Computed values

As measured, InGaO3 (β-Ga2O3 type, C2/m) has a band gap of 3.3 eV (approximate). Calculations on InGaO3 (R-3, #148) with HSE06@PBE yield a calculated lowest direct band-gap energy E_dir of 3.143 eV.
Calculations on LaYAl2O6 (R32, #155) (biaxially strained by -1.2% in the (0001) plane) with HSE06@PBE yield a calculated lowest direct band-gap energy E_dir of 6.678 eV.
Experiment gives unstrained Mo0.5W0.5S2 (alloy, P63/mmc) a smallest direct gap of 1.86 eV (300 K, A exciton transition energy, exciton binding not added). With PBE0@PBE, we obtain for WMoS4 (P-6m2, #187) (+1.2% [11-20] uniaxial strain) a calculated lowest direct band-gap energy E_dir of 2.714 eV.
With DFT-HSE06, we obtain for HfZrTi2O8 (Pm, #6) a calculated lowest direct band-gap energy E_dir of 5.063 eV.
With HSE06@PBE, we obtain for SrAl2HfO6 (I-42m) a calculated lowest direct band-gap energy E_dir of 5.057 eV.
With DFT-PBE, we obtain for Cd3SeTe2 (Imm2) (at 4 GPa) a calculated lowest direct band-gap energy E_dir of 0.797 eV.
With DFT-r2SCAN, we obtain for AlGaMgO4 (R3m, #160) (at 6 GPa) a calculated lowest direct band-gap energy E_dir of 3.907 eV.
With RPBE, we obtain for ZrTi3O8 (Cmmm, #65) (strained +3% in shear between [100] and [010]) a calculated lowest direct band-gap energy E_dir of 2.021 eV.
With DFT-HSE06, we obtain for Hf2GeSiO8 (I-4m2, #119) (at the lattice parameters of Hf2SnSiO8) a calculated lowest direct band-gap energy E_dir of 6.090 eV.
When unstrained CdCl2 (R-3m) is measured, the band gap is 6.4 eV (single crystal, near-normal-incidence reflectance). With GW (G0W0 from PBE), we obtain for CdCl2 (R-3m, #166) (biaxially strained by +4.5% in the (0001) plane) a calculated lowest direct band-gap energy E_dir of 4.954 eV.
With vdW-DF-cx, we obtain for PbCdTe2 (P3m1, #156) a calculated lowest direct band-gap energy E_dir of 1.311 eV.
Calculations on InAl2Sb3 (P1) (+1.5% uniaxial strain along [001]) with DFT-PBE (remark: doubtful: it relaxed to a cell whose proportions differ from the given one's by over 8%) yield a calculated lowest direct band-gap energy E_dir of 0.422 eV.
With DFT-HSE06, we obtain for Li4ZrCO6 (C2, #5) (at 16 GPa) a calculated lowest direct band-gap energy E_dir of 6.162 eV.
With DFT-PBE, we obtain for PbSi2C3 (Imm2, #44) (uniaxially strained by +2.4% along [010], zero transverse strain) a calculated lowest direct band-gap energy E_dir of 0.532 eV.
Experiment gives SrTiO3 (Pm-3m) a smallest direct gap of 3.75 eV (cubic perovskite, Γ-Γ). With LDA (VWN), we obtain for cubic SrTiO3 a calculated lowest direct band-gap energy E_dir of 2.097 eV.
With GFN1-xTB (tight binding), we obtain for a sheet of WMoSe4 (-1.6% biaxial strain in its plane) a calculated lowest direct band-gap energy E_dir of 1.843 eV.